First-principles data

When IrPd$_{5}$Ni$_{6}$ in Pmm2 is calculated with DFT-PBEsol, the volume is 12.6 Å³ per atom. When CsPbSiO3F in P-6m2 is calculated with GW (G0W0 from HSE06), the computed smallest direct gap is 5.875 eV. When CH$_{4}$N$_{2}$Se in P2$_{1}$2$_{1}$2 (external pressure of 3 GPa) is calculated with HSE06+D3, the longest distance from H to its first shell of neighbours is 1.018 Å and the change in volume is -16.33 %. We ran DFT-HSE06 on InAlO$_{3}$ in R3c (-2% (10$\bar{1}$0) biaxial strain) and found that its computed band gap is 4.17 eV. We ran r2SCAN+D3(BJ) on C12H8Br2AuN4 in P-1 (at 7.5 GPa) and found that its longest distance from H to its first shell of neighbours is 1.081 Å and its change in volume is -22.20 %. When InGa$_{3}$N$_{3}$As in R3m is calculated with DFT-HSE06 (remark: doubtful), the density of states within about 0.2 eV of the Fermi level is 0.109 states/eV per atom. When Sc5Ge3 in P63/mcm (+3% biaxial strain in the (0001) plane) is calculated with DFT-HSE06, the computed band gap is 0.00 eV. When BeCdZnSe$_{3}$ in Imm2 (uniaxially strained by -3.6% along [010]) is calculated with DFT-PBEsol, the volume is 21.8 Å³ per atom. When BaNiCu$_{2}$ in R3m (-2% (0001) biaxial strain) is calculated with MACE-MPA-0 (machine-learned potential), the energy relative to the unstrained cell is 9.083 meV/atom and the mean in-plane stress, positive in tension is -3.465 GPa. When Ba$_{2}$LiAg$_{3}$In$_{4}$ in P$\bar{4}$m2 is calculated with DFT-PBEsol, the density of states within about 0.2 eV of the Fermi level is 0.726 states/eV per atom. We ran SevenNet-l3i5 (machine-learned potential) on Cu$_{2}$SnTe$_{3}$ in Imm2 (+1.5% biaxial (010) strain at constant perpendicular cell length) and found that its energy relative to the unstrained cell is 4.070 meV/atom and its mean in-plane stress, positive in tension is 1.435 GPa. We ran PBEsol+DMFT on PdAgCuO4 in Imma and found that its largest lasting moment of a d shell in the paramagnet is 0.449 μB, its largest instantaneous moment of a d shell is 1.137 μB and its mass enhancement of the quasiparticles is 1.929. We ran DFT-r2SCAN on Au$_{9}$In$_{3}$Bi$_{2}$Sb in R3 (external pressure of 4 GPa) and found that its density of states within about 0.4 eV of the Fermi level is 0.319 states/eV per atom. We ran B3LYP on CaOF in C2/m and found that its computed band gap is 6.11 eV. When Ti$_{2}$I$_{3}$Br$_{3}$ in Amm2 is calculated with PBEsol+DMFT, the largest lasting moment of a d shell in the paramagnet is 0.640 μB, the largest instantaneous moment of a d shell is 1.514 μB and the mass enhancement of the quasiparticles is 1.729. When Pb$_{4}$SnSe$_{2}$Te$_{3}$ in R$\bar{3}$m is calculated with GW (G0W0 from r2SCAN), the computed smallest direct gap is 0.678 eV. We ran DFT-HSE06 on BaAg$_{2}$SiS$_{3}$Se in P2$_{1}$ and found that its volume is 24.1 Å³ per atom. We ran DFT (LDA) on MnPt$_{4}$Zn$_{3}$ in Pmmm and found that its net magnetic moment is 0.55 μB per atom. When C$_{28}$H$_{20}$N$_{2}$O$_{2}$S$_{2}$ in P2$_{1}$/c (external pressure of 2 GPa) is calculated with rVV10, the volume is 8.9 Å³ per atom. In the lab, C28H20N2O2S2 (P21/c) at ambient pressure shows a volume of 10.08 Å³/atom (123 K, diffraction). We ran DFT-r2SCAN on Ag3TeSe4 in C2/m and found that its volume is 22.5 Å³ per atom. We ran DFT-r2SCAN on BeCu$_{2}$SnSe$_{4}$ in Aem2 and found that its formation energy is -0.42 eV per atom. We ran DFT-r2SCAN on SrMg2Hg6 in Immm and found that its volume is 24.9 Å³ per atom. When chalcopyrite AgAlSe2 in I-42d is calculated with DFT-HSE06, the computed smallest direct gap is 2.326 eV. In the lab, it shows a band gap of 2.55 eV. We ran HISS on UAuP$_{2}$ in I4/mmm (remark: doubtful) and found that its net magnetic moment is 0.50 μB per atom.